Simulation summary

a (001)-oriented cubic Bi5Se8 surface (F-43m) (11.9 Å film) was studied in LDA, where its density of states within about 0.2 eV of the Fermi level equals 0.437 states/eV per atom.
Within GGA-PBEsol, a (001)-oriented monoclinic Nb2WMo8 surface (C2/m) (13.6 Å film) is found to have a density of states within about 0.2 eV of the Fermi level of 0.821 states/eV per atom.
Within r2SCAN+D3(BJ), a (010)-oriented monoclinic InGa4As5 surface (Cm) (6.1 Å film) (remark: doubtful: it includes the strain energy of another functional's geometry) is found to have a surface energy of 0.8 J/m2.
a (100)-oriented tetragonal SrZn2InGa surface (I4mm) (8.8 Å film) was studied in BEEF-vdW (remark: doubtful: it includes the strain energy of another functional's geometry), where its surface energy equals 0.7 J/m2.
a (11-20)-oriented hexagonal BaPtZn surface (P63/mmc) (8.8 Å film) was studied in HSE06, where its density of states within about 0.2 eV of the Fermi level equals 0.359 states/eV per atom.
Cu_As^× in tetragonal SrCuAs (I41md) (54-atom cell, from the pure elements) was studied in r2SCAN+D3(BJ)-ATM, where its formation energy equals 3.3 eV.
Within LDA, a (110)-oriented tetragonal InGaBi2 surface (I-42d) (6.9 Å film) (remark: doubtful: it includes the strain energy of another functional's geometry) is found to have a surface energy of 0.5 J/m2.
Within HSE06, the (11-20) surface of ZnGaAsS (R3m) (9.8 Å film) is found to have a calculated smallest direct gap of 2.373 eV.
Within r²SCAN, monoclinic Cs2Rb2RhO4 (Cm) is found to have a volume of 23 Å³/atom.
Within r²SCAN, a neutral Li interstitial in CsAgPbF6 (P312) (27-atom cell) (remark: doubtful: two programs disagree under PBEsol) is found to have a net spin moment of the cell of 1 μB.
Within HISS, a slab model of the (100) surface of Sr2Ni3 (about 8 Å thick, with Eu for the outermost Sr) is found to have a spin polarisation near the Fermi level of 29.14 % and a largest spin moment on one atom of 6.988 μB.
Measurements on undoped Sr2SnO4 (Cmce) find an optical gap of 4.6 eV (roughly, at an unstated temperature, by optical absorption). Pb substituting for Sn in Sr2SnO4 (P42/ncm) (1 in 4) was studied in HISS, where its calculated widest gap near the Fermi level equals 4.709 eV and its calculated gap between filled and empty levels equals 4.709 eV.
monoclinic Sr2As3P3 (Cm) was studied in MACE-MPA-0 (machine-learned potential), where its bulk modulus equals 48 GPa.
Within HSE06, V_Pt^× (next to 4 Ge) in monoclinic NbPtGe (P21/m) (36-atom cell) is found to have a density of states within about 0.4 eV of the Fermi level of 0.405 states/eV per atom.
Within r²SCAN, Pt substituting for Si (site 1 of 2) in two-layer pseudowollastonite (CaSiO3) (C2/c) (1 in 6) is found to have a calculated widest gap near the Fermi level of 2.515 eV and a calculated gap between filled and empty levels of 0.626 eV.
Within HSE06, V_Sb^× (site 2 of 2) in triclinic Ga7P3As2Sb2 (P1) (28-atom cell) is found to have a calculated gap between filled and empty levels of 0.000 eV.
Within GGA-PBEsol, a (010)-oriented monoclinic Cs2NH5 surface (Cm) (8.8 Å film) is found to have a surface energy of 0.1 J/m2.
As_P (site 3 of 3) in rhombohedral Ga4Al3P7 (R3) (1 in 21) was studied in r²SCAN, where its lattice constant a equals 10.24 Å, its lattice constant c equals 9.479 Å, its mean distance from the doped site to its 4 nearest neighbours equals 2.430 Å and its change in volume per atom equals 0.540 %.
a (110)-oriented cubic RhPdZnGa surface (F-43m) (17.0 Å film) was studied in HSE06 (remark: doubtful: it includes the strain energy of another functional's geometry), where its surface energy equals 1.3 J/m2.
Within GGA-PBEsol, a (010)-oriented monoclinic La6NO5 surface (C2/m) (5.4 Å film) is found to have a work function of 2.4 eV.
a (010)-oriented monoclinic HgGa2Se2 surface (C2/m) (9.3 Å film) was studied in HSE06, where its calculated band gap equals 1.4 eV.
Mo_Ta in tetragonal SrTa2Nb2O6 (P4/mmm) (1 in 6) was studied in r²SCAN, where its lattice constant a equals 4.160 Å, its lattice constant c equals 8.063 Å, its mean distance from the doped site to its 5 nearest neighbours equals 2.109 Å and its change in volume per atom equals -0.221 %.
A slab model of the (010) surface of Ru2CuAl3 (about 12 Å thick ({110} on the underlying cubic axes)) was studied in LDA, where its work function equals 5.0 eV.
Within LDA, a 2D slab of Zr3S2Se4 is found to have an ionization potential of 6.0 eV.